LiP (space group P21/c), (010) surface, 4.9 Å film by HSE06 hybrid DFT -> computed minimum direct band gap 0.493 eV
(110) Pb4GeTe5 surface (space group No. 79), d_slab = 7.1 Å by DFT (PBEsol) -> computed minimum direct band gap 1.111 eV
Ag2HgGeS2Se2 (space group Fmm2), (110) surface, 14.4 Å film by DFT (PBEsol) -> computed minimum direct band gap 0.727 eV
K3In2Br5 (space group No. 139) by HSE06 hybrid DFT -> computed minimum direct band gap 2.529 eV
arsenic triselenide (space group No. 164), ultrathin sheet, 1-layer slab by r²SCAN+D3(BJ) -> computed minimum direct band gap 1.197 eV [experimental value: bulk As2Se3 (phase not stated): smallest direct gap 2.2 eV (single crystal, optical absorption and photoconduction)]
(11-20) Cs4HgP2 surface (space group No. 166), d_slab = 15.3 Å by HSE06 hybrid DFT -> computed minimum direct band gap 0.996 eV
(010) MgAgInSe3 surface (space group No. 8), d_slab = 6.4 Å by HSE06 hybrid DFT -> computed minimum direct band gap 2.274 eV
(010) BeHgS2 surface (space group No. 31), d_slab = 15.3 Å by HISS -> computed minimum direct band gap 2.532 eV
(100) anti-K2NiF4-type K4OBr2 surface, d_slab = 5.1 Å by HSE06 hybrid DFT -> computed minimum direct band gap 2.213 eV
Al5P4Sb (space group I-4) by HSE06 hybrid DFT -> computed minimum direct band gap 2.339 eV, harmonic average of the effective mass of holes over crystal directions 0.336 m_0
BeCd3Te4 (space group I-42m), (100) surface, 15.7 Å film by r2SCAN meta-GGA -> computed minimum direct band gap 1.061 eV
(100) RbLi2F3 surface (space group No. 71), d_slab = 7.7 Å by DFT (PBEsol) -> computed minimum direct band gap 5.998 eV
(100) BaIn2Te4 surface (space group No. 97), d_slab = 4.2 Å by HSE06 hybrid DFT -> computed minimum direct band gap 2.489 eV
Tl3In2I5 (space group No. 12) by HSE06 hybrid DFT -> computed minimum direct band gap 2.317 eV
WSTe (space group R3m), sheet, 1 layer by r²SCAN+D3(BJ) -> computed minimum direct band gap 1.683 eV
Sr3Bi2 (space group P-3m1), (11-20) surface, 14.1 Å film by HSE06 hybrid DFT -> computed minimum direct band gap 0.505 eV
(100) K2NaI3 surface (space group No. 71), d_slab = 9.5 Å by PBEsol+D3(BJ) -> computed minimum direct band gap 3.220 eV
(110) Cu2SnSSe2 surface (space group No. 36), d_slab = 5.9 Å by HSE06 hybrid DFT -> computed minimum direct band gap 1.541 eV
ZrS2I2 (space group No. 2), ultrathin sheet, layer count 2 by HISS -> computed minimum direct band gap 2.635 eV
(100) disodium cyanamide surface (space group No. 12), d_slab = 7.1 Å by sX-LDA -> computed minimum direct band gap 2.929 eV
Al5P3As2, (010) film, about 8 Å thick ({110} on the underlying cubic axes), with Sb for the outermost As by HISS -> computed minimum direct band gap 2.227 eV
alpha-vanadium pentoxide by DFT (PBEsol) -> computed minimum direct band gap 2.082 eV [experimental value: smallest direct gap 2.3 eV (powder, diffuse reflectance)]
(100) cesium strontium chloride surface (space group No. 127), d_slab = 11.6 Å by HSE12s -> computed minimum direct band gap 6.025 eV
(001) zinc molybdate surface (space group No. 13), d_slab = 9.7 Å by TASK -> computed minimum direct band gap 4.089 eV [experimental value: ZnMoO4 (P2/c): optical gap 3.17 eV (at an unstated temperature, by optical absorption, on a powder of microcrystals)]
(001) Pb4SnTe5 surface (space group No. 139), d_slab = 16.0 Å by DFT (PBEsol) -> computed minimum direct band gap 0.471 eV [experimental value: Pb0.8Sn0.2Te (alloy, Fm-3m): band gap 0.21 eV (300 K, p-type, near-surface region, from extrapolation of capacitance curve, electrolyte capacitance-voltage)]
(100) MgCdS2 surface (space group No. 115), d_slab = 10.2 Å by HSE06 hybrid DFT -> computed minimum direct band gap 3.156 eV
(11-20) MgCdZn2Te4 surface (space group No. 160), d_slab = 11.0 Å by r²SCAN+D3(BJ)-ATM -> computed minimum direct band gap 2.133 eV
YSeF (space group P63/mmc), (11-20) surface, 9.9 Å film by HISS -> computed minimum direct band gap 3.561 eV
(110) HgZnSSe surface (space group No. 17), d_slab = 8.1 Å by HSE06 hybrid DFT -> computed minimum direct band gap 2.187 eV
hafnium triselenide (space group No. 11), ultrathin sheet, 1-layer slab by HSE06+D3 -> computed minimum direct band gap 1.389 eV
(100) Cd4ZnSeTe4 surface (space group No. 119), d_slab = 6.7 Å by HSE06 hybrid DFT -> computed minimum direct band gap 2.061 eV
(110) SrPtO3 surface (space group No. 63), d_slab = 6.1 Å by HSE06 hybrid DFT -> computed minimum direct band gap 1.611 eV